Calculated properties

crystal, space group, case, measured, functional, remark, result
1T-PtSe2, "P-3m1, no. 164", -, -, SevenNet-0 (machine-learned potential), doubtful: it includes the strain energy of another functional's geometry, formation energy -0.4 eV/atom
Bi4Sb2Te2S7, -, sheet, -, GGA-PBEsol, -, mean NN distance 2.740 Å; thickness between the outermost atoms 6.936 Å; unit cell dimension a 4.023 Å; lattice constant b 21.01 Å; Te–neighbour distance averaged over the 3 closest atoms 3.132 Å; S–neighbour distance averaged over the 3 closest atoms 2.744 Å
In2Ag(10-11) surface, "P-3m1, no. 164", 10.7 Å slab, -, GGA-PBE, -, surface formation energy 0.5 J/m²
SnHgNb4Ta2, "Pm, no. 6", -, -, GGA-PBE, -, Nb–neighbour distance averaged over the 14 closest atoms 3.087 Å; Ta–neighbour distance averaged over the 14 closest atoms 3.083 Å
hcp Ag(10-10) surface, "P63/mmc, no. 194", 14.9 Å slab, Ag (Fm-3m): mean surface energy 1.1 J/m² (at the melting point), SCC-DFTB (tight binding), -, surface formation energy 1.1 J/m²
rocksalt HfN, "Fm-3m, no. 225", -, volume 11.53 Å³/atom (diffraction), revTPSS, -, atomic volume 11 Å³/atom
baddeleyite-type NbNO(001) surface, "P21/c, no. 14", 10.2 Å slab, -, LDA, -, conduction band minimum below the vacuum level 5.6 eV
In2BiSbTe6, -, "In_Te^0 defect (next to 2 Bi and 1 In) in a sheet, supercell size: 20 atoms", -, revTPSS, doubtful, work function 4.2 eV
ilmenite-type NbLiO3(0001) surface, -, 14.2 Å slab, NbLiO3 (R3c): electron affinity 1.5 eV, GGA-PBEsol, -, conduction band minimum below the vacuum level 2.8 eV
MoHfP2(010) surface, "Imm2, no. 44", 8.6 Å slab, -, LDA, -, density of states N(E) averaged over approximately EF ± 0.2 eV 0.566 states/eV per atom
Ga3InO6, "R3, no. 146", "Zn_Ga defect (site 2 of 3), 16.7% Zn substitution", -, GGA-PBEsol, -, highest spin magnetic moment among all atomic sites 0.124 Bohr magnetons
CrF2, P21/c, "(010) surface, 11.6 Å film", -, HSE, -, IP 4.8 eV